Simulation summary

Within r²SCAN, Th₂Rh₆B in Fm3̄m is found to have a Bader volume averaged over Th sites of 18.4 Å^3, a Bader volume averaged over Rh sites of 17.0 Å^3 and a Bader volume averaged over B sites of 6.5 Å^3.
LaSc₂Rh in P4/mmm was studied in r²SCAN, where its ΔHf equals -0.48 eV/atom.
Ru₂O₅ in C2/m was studied in r²SCAN (remark: With all its spins parallel, the crystal lies 106 meV per spin above this order in r2SCAN, which is far less than in the model. So its spins don't follow the model, and none of these values can be relied on), where its Curie–Weiss θ equals -1020 K.
Within r²SCAN shifted to the HSE06 gap, K₂RhAgH₆ in P3̄m1 is found to have a direct-transition absorption onset at α = 1 × 10⁴ cm⁻¹ of 3.50 eV, a theoretical blueshift of the absorption onset from the bandgap of 0.33 eV, a direct-transition absorption onset at α = 10 × 10⁴ cm⁻¹ of 3.74 eV, an optical absorption coefficient for vertical transitions at a wavelength of 589 nm of 0.00 per μm and an ideal PCE at 0.5 μm absorber thickness (direct transitions only) of 1.7 %.
Sr₂ZnSn₃ in P6₃/mmc was studied in r²SCAN, where its second-order elastic constant C11 equals 93.0 GPa, its second-order elastic constant C12 equals 28.9 GPa, its second-order elastic constant C13 equals 24.1 GPa, its second-order elastic constant C33 equals 47.3 GPa and its second-order elastic constant C44 equals 29.6 GPa.
Ca₂AuAl₃ in P6₃/mmc was studied in r²SCAN, where its theoretical energy gap equals 0.00 eV.
LiGaW₂O₈ in P2/c was studied in r²SCAN, where its mh* (15° from c*) equals 3.6 m_e, its hole band mass in a direction inclined at 15° to [100] equals 6.6 m_e and its hole effective mass along b equals 7.0 m_e.
SrPdAgSn₂ in I4̄m2 was studied in r²SCAN, where its real part of the relative permittivity at 633 nm equals -3.6 and its ε2 at 633 nm equals 7.9.
Within r²SCAN, Rb2Sb4O11 in C2/m is found to have a hole effective mass along b of 9.3 m_e, a mh* (19° from c*) of 12 m_e and a hole band mass in a direction inclined at 19° to [100] of 42 m_e.
Within r²SCAN, Ti₃Ni₂Pt₂As₄ in Pm is found to have a Fermi-level DOS including spin-orbit effects of 0.26 per eV per atom.
Within r²SCAN, CsCl-type ZrCu is found to have a bare Drude plasma energy of 4.61 eV, a ħω of the lowest plasmon of 13.94 eV, a Q_LSP (−ε′/ε″) at 633 nm of 0.20, a fraction of incident sunlight absorbed by an opaque specimen of 42 %, a visible transmittance T_vis at a film thickness of 10 nm of 33 % and a mean ε2 over 800–2500 nm (interband only, no Drude term) of 37.
antiperovskite Mg₃AsN was studied in r²SCAN with spin–orbit coupling, where its valence-band split-off energy equals 0.20 eV, its spin splitting of the valence band equals 0.00 meV, its valence-band spin-splitting strength αv equals 0.00 eV Å, its SOC-induced conduction-band spin splitting equals 0.00 meV and its conduction-band spin-splitting constant α equals 0.00 eV Å.
Within r²SCAN, CaLa₂Ga₂ in P4/mbm is found to have an electric field gradient Vzz at Ca of 3.36 ×10²¹ V/m², an EFG asymmetry (Ca) of 0.00, an absolute value of eQV_zz/h at the calcium nucleus of 3.31 MHz, a highest Ca NQR frequency of 0.710 MHz, an electric field gradient Vzz at La of 14.6 ×10²¹ V/m² and an EFG asymmetry (La) of 0.32.
Within r²SCAN, Ni₂PtGe in P4/mmm is found to have a width of the hyperbolic frequency range of 0.00 eV and a mean ε2 over 800–2500 nm (interband only, no Drude term) of 38.
Within r²SCAN, BaAuGe₂ in Cmcm is found to have a lightness in the CIE L*a*b* color space of 71, a CIELAB a* (+ red, − green) of -5, a yellowness (b*) of 8 and a CIELAB chroma of 9.
Within r²SCAN, Y₅Fe₂Au in I4/mcm is found to have a net magnetization of 0.26 μB per atom.
Within r²SCAN, Mn₃Co₂₀B₆ in Fm3̄m is found to have a μ0M of 1.54 T and a spin polarization at the Fermi level of -36 %. In experiments on Mn3Co20B6 (alloy, Fm-3m), the saturation moment per atom is 0.6931 μB (6 K, SQUID magnetometry).
Within r²SCAN+rVV10, C₁₂H₁₁N₃ in P2₁ is found to have an occupation n_2p per C atom of 2.8, an occupied C 2p band centre relative to the VBM of -4.85 eV, an occupation n_1s per H atom of 0.7, an occupied H 1s band centre relative to the VBM of -6.07 eV, an occupation n_2p per N atom of 3.1 and an occupied N 2p band centre relative to the VBM of -5.20 eV.
Ni₃Cu in P4/mmm was studied in r²SCAN, where its real part of the relative permittivity at 633 nm equals -14 and its ε2 at 633 nm equals 20.
LaAgZn in Pnma was studied in r²SCAN, where its bare Drude plasma energy equals 3.34 eV, its smallest principal value of unscreened ħω_p equals 2.82 eV, its ħω of the lowest plasmon equals 11.75 eV, its Q_LSP (−ε′/ε″) at 633 nm equals 0.81, its fraction of incident sunlight absorbed by an opaque specimen equals 32 % and its visible transmittance T_vis at a film thickness of 10 nm equals 36 %.
Within r²SCAN+U, CuMgFeF6 in P42nm is found to have a density-of-states mass of conduction electrons of 5.2 m_e, a NC (300 K) of 2.9e+20 per cm³, an energy separation to the next conduction band of the same spin of 0.07 eV, a valence-band hole effective mass of 12 m_e, a m*_DOS,h of 20 m_e and a VB effective density of states at 300 K of 2.2e+21 per cm³.
PrRuSn in Pnma was studied in r²SCAN, where its ε2 at 0.5 eV excluding the intraband (Drude) term equals 36, its ε2 at 0.75 eV excluding the intraband (Drude) term equals 27, its ε2 at 1 eV excluding the intraband (Drude) term equals 25, its ε2 at 1.25 eV excluding the intraband (Drude) term equals 27, its ε2 at 1.5 eV excluding the intraband (Drude) term equals 26 and its ε2 at 2 eV excluding the intraband (Drude) term equals 16.
ScTi₂AuN in P4/mmm was studied in r²SCAN, where its ρλ figure of merit along the worst transport axis equals 49.9 ×10⁻¹⁶ Ω m².
RbNiPaTe₄ in P2₁/m was studied in r²SCAN+rVV10, where its Fermi-level DOS including spin-orbit effects equals 0.50 per eV per atom.
Within r²SCAN+U, LiFe(SeO3)2 in I-42d is found to have a second-order elastic constant C11 of 116 GPa, a second-order elastic constant C12 of 20.7 GPa, a second-order elastic constant C13 of 17.0 GPa, a second-order elastic constant C33 of 76.2 GPa, a second-order elastic constant C44 of 23.1 GPa and a second-order elastic constant C66 of 10.3 GPa.
Within r²SCAN shifted to the HSE06 gap, La2MgO2Se2 in P-4m2 is found to have a direct-transition absorption onset at α = 1 × 10⁴ cm⁻¹ of 4.15 eV, a theoretical blueshift of the absorption onset from the bandgap of 0.50 eV, a direct-transition absorption onset at α = 10 × 10⁴ cm⁻¹ of 4.38 eV, an optical absorption coefficient for vertical transitions at a wavelength of 589 nm of 0.00 per μm and an ideal PCE at 0.5 μm absorber thickness (direct transitions only) of 0.1 %.
Within HSE06, HoWB₄ in Pbam (remark: 4f levels left out) is found to have a theoretical direct gap Eg^dir of 0.55 eV, a theoretical band gap in the presence of spin-orbit coupling of 0.42 eV and a theoretical lowest direct bandgap including spin-orbit interaction of 0.56 eV.
Within r²SCAN, Pd2Si in R-3m (remark: metallic, and in good metals electrons carry most of the heat) is found to have a Wiedemann–Franz estimate of κe at T = 300 K of 100 W/(m K), a Pugh ratio (K/G) of 2.86, a longitudinal acoustic velocity of 5.11 km s⁻¹, a vt of 2.50 km s⁻¹, an average sound velocity of 2.81 km s⁻¹, a characteristic Debye temperature Θ of 340 K and a minimum phonon thermal conductivity of 0.93 W/(m K). When Pd2Si (P-62m) is measured, the Debye temperature is 337 K (calorimetric, low-temperature specific heat).
CaAg₃Ga₂ in P6/mmm was studied in r²SCAN, where its DOS(EF) equals 0.38 per eV per atom.
Within r²SCAN+rVV10, GaPoCl in Pnnm is found to have an average net Bader charge per Ga atom of 0.76 e, an average net Bader charge per Po atom of -0.12 e and an average net Bader charge per Cl atom of -0.65 e.
The 119Sn Mössbauer effect in LiSn₂Br₆ in Pnnm was studied in r²SCAN+rVV10, where its δ(Sn) relative to CaSnO₃ or SnO₂ equals 3.49 mm/s, its tin quadrupole splitting Δ equals 0.19 mm/s, its electric field gradient Vzz at Sn equals -2.01 ×10²¹ V/m² and its EFG asymmetry (Sn) equals 0.88.
Sr2MgGa2 in C2/m was studied in r²SCAN, where its second-order elastic constant C46 equals 3.4 GPa.